Simulation summary

With r²SCAN, we obtain for SnGe$_{3}$O$_{8}$ (space group #71) a mean electronic relative permittivity of 4.094 and a long-wavelength refractive index (mean over directions) of 2.023.

Calculations on Tl$_{2}$ZrF$_{6}$ (space group #164) (biaxially strained by +2% in the (0001) plane) with r²SCAN yield a mean electronic relative permittivity of 2.869, a long-wavelength refractive index (mean over directions) of 1.694 and a birefringence (extraordinary less ordinary index) of -0.038.

Calculations on ZnTe (+1.6% uniaxial deformation along [111], cell otherwise fixed) with GGA-PBEsol (remark: doubtful) yield a mean electronic relative permittivity of 9.194 and a long-wavelength refractive index (mean over directions) of 3.032. In experiments on unstrained ZnTe (cubic, point group -43m, F-43m), the refractive index is 3.01 (single crystal, at 616 nm). In experiments on unstrained ZnTe (zincblende, F-43m), the electronic permittivity is 7.3.

With r²SCAN, we obtain for Sn$_{2}$O$_{3}$ (space group #14) a mean electronic relative permittivity of 5.762 and a long-wavelength refractive index (mean over directions) of 2.400.

Calculations on CdZn$_{3}$Te$_{4}$ (space group #115) (biaxially strained by -1.6% in the (001) plane) with GGA-PBEsol (remark: doubtful) yield a mean electronic relative permittivity of 9.090 and a long-wavelength refractive index (mean over directions) of 3.015.

With GGA-PBEsol, we obtain for Pb$_{2}$O$_{3}$ (space group #14) (external pressure of 12 GPa) (remark: doubtful) a mean electronic relative permittivity of 7.947 and a long-wavelength refractive index (mean over directions) of 2.819.

Calculations on Sr$_{3}$ZnN$_{2}$O (space group #123) with GGA-PBEsol (remark: doubtful) yield a mean electronic relative permittivity of 5.721 and a long-wavelength refractive index (mean over directions) of 2.392.

With GGA-PBEsol, we obtain for LaYIn$_{2}$O$_{6}$ (space group #31) a mean electronic relative permittivity of 4.816 and a long-wavelength refractive index (mean over directions) of 2.195.

Calculations on Rb2IBrF2 (space group Cmcm) with GGA-PBEsol yield a mean electronic relative permittivity of 2.987 and a long-wavelength refractive index (mean over directions) of 1.728.

With DFT-LDA, we obtain for KAgZrF$_{6}$ (space group #149) (external pressure of 20 GPa) a mean electronic relative permittivity of 2.868, a long-wavelength refractive index (mean over directions) of 1.694 and a birefringence (extraordinary less ordinary index) of -0.109.

Calculations on Mg$_{2}$Bi$_{2}$O$_{7}$ (space group #12) with GGA-PBEsol (remark: doubtful: two programs disagree under PBEsol) yield a mean electronic relative permittivity of 6.373 and a long-wavelength refractive index (mean over directions) of 2.524.

With r2SCAN+D3(BJ)-ATM, we obtain for chalcopyrite MgSiP$_{2}$ a mean electronic relative permittivity of 7.713 and a long-wavelength refractive index (mean over directions) of 2.777. Experimentally, MgSiP2 (I-42d) has an electronic permittivity of 7.622 (single crystal, along c, ellipsometry).

With GGA-PBEsol, we obtain for KBe$_{4}$As$_{3}$ (space group #123) (remark: doubtful) a mean electronic relative permittivity of 9.052, a mean lattice thermal conductivity at 300 K of 5.708 W/(m K), a lattice thermal conductivity across the c axis at 300 K of 7.785 W/(m K), a lattice thermal conductivity along the c axis at 300 K of 1.556 W/(m K), a mean lattice thermal conductivity at 300 K with a single isotope of each element of 5.732 W/(m K) and a long-wavelength refractive index (mean over directions) of 3.009.

With r²SCAN, we obtain for LaYCu$_{2}$S$_{4}$ (space group #164) (biaxially strained by -0.75% in the (11-20) plane) a mean electronic relative permittivity of 5.112 and a long-wavelength refractive index (mean over directions) of 2.261.

Calculations on RbAgZnS$_{2}$ (space group #15) with r2SCAN+D3(BJ)-ATM yield a mean electronic relative permittivity of 5.175 and a long-wavelength refractive index (mean over directions) of 2.275.

With GGA-PBEsol, we obtain for Rb$_{6}$OTe$_{2}$ (space group #225) a mean electronic relative permittivity of 4.416, a long-wavelength refractive index (mean over directions) of 2.102 and a birefringence (extraordinary less ordinary index) of 0.000.

With r2SCAN+D3(BJ), we obtain for InGaGe$_{2}$O$_{7}$ (space group #74) a mean electronic relative permittivity of 4.334 and a long-wavelength refractive index (mean over directions) of 2.082.

With GGA-PBEsol, we obtain for BaSr$_{3}$Mg$_{2}$P$_{4}$ (space group #8) a mean electronic relative permittivity of 8.357 and a long-wavelength refractive index (mean over directions) of 2.891.

With GGA-PBEsol, we obtain for Ba$_{3}$SrCl$_{4}$Br$_{4}$ (space group #107) a mean electronic relative permittivity of 3.243, a long-wavelength refractive index (mean over directions) of 1.801 and a birefringence (extraordinary less ordinary index) of -0.009.

With r2SCAN+D4, we obtain for Ga$_{2}$AlBP$_{4}$ (space group #38) (-1.5% [010] uniaxial strain) (remark: doubtful) a mean electronic relative permittivity of 9.236 and a long-wavelength refractive index (mean over directions) of 3.039.

With GGA-PBEsol, we obtain for Sr$_{2}$Lu$_{2}$Cu$_{2}$Se$_{3}$S$_{3}$ (space group #8) (remark: doubtful) a mean electronic relative permittivity of 7.503 and a long-wavelength refractive index (mean over directions) of 2.739.

Calculations on CsNa2CuS2 (space group I4/mmm) with GGA-PBEsol yield a mean electronic relative permittivity of 3.861, a long-wavelength refractive index (mean over directions) of 1.965 and a birefringence (extraordinary less ordinary index) of 0.168.

With GGA-PBEsol, we obtain for Al$_{4}$S$_{2}$Te$_{3}$Se (space group #1) a mean electronic relative permittivity of 6.733 and a long-wavelength refractive index (mean over directions) of 2.595.

Calculations on Ca$_{4}$TeSeF$_{4}$ (space group #65) with GGA-PBEsol (remark: doubtful: it relaxed to a cell whose proportions differ from the given one's by over 8%) yield a mean electronic relative permittivity of 4.767 and a long-wavelength refractive index (mean over directions) of 2.183.

Calculations on Li2ClI (space group I-42d) with r²SCAN yield a mean electronic relative permittivity of 2.809, a long-wavelength refractive index (mean over directions) of 1.676 and a birefringence (extraordinary less ordinary index) of 0.007.

Calculations on SrGe$_{2}$S$_{3}$ (space group #164) with r²SCAN (remark: doubtful) yield a mean electronic relative permittivity of 11.30 and a long-wavelength refractive index (mean over directions) of 3.362.

With GGA-PBEsol, we obtain for Na3AsS4 (space group Pmn21) a mean electronic relative permittivity of 3.538 and a long-wavelength refractive index (mean over directions) of 1.881.

Calculations on Li$_{3}$WO$_{3}$F$_{3}$ (space group #146) with DFT-LDA yield a mean electronic relative permittivity of 2.920, a long-wavelength refractive index (mean over directions) of 1.709 and a birefringence (extraordinary less ordinary index) of -0.123.

Calculations on Na2PbGeTe3Se (space group Cm) with r²SCAN (remark: doubtful) yield a mean electronic relative permittivity of 9.162 and a long-wavelength refractive index (mean over directions) of 3.027.

With r²SCAN, we obtain for KMgAuSe$_{2}$ (space group #13) a mean electronic relative permittivity of 4.610 and a long-wavelength refractive index (mean over directions) of 2.147.

With GGA-PBEsol, we obtain for Y$_{2}$Si$_{2}$CN$_{6}$ (space group #71) (remark: doubtful) a mean electronic relative permittivity of 5.718 and a long-wavelength refractive index (mean over directions) of 2.391.

With GAM, we obtain for Ba2LaNbO6 (space group R-3) a mean electronic relative permittivity of 4.809, a long-wavelength refractive index (mean over directions) of 2.193 and a birefringence (extraordinary less ordinary index) of -0.024.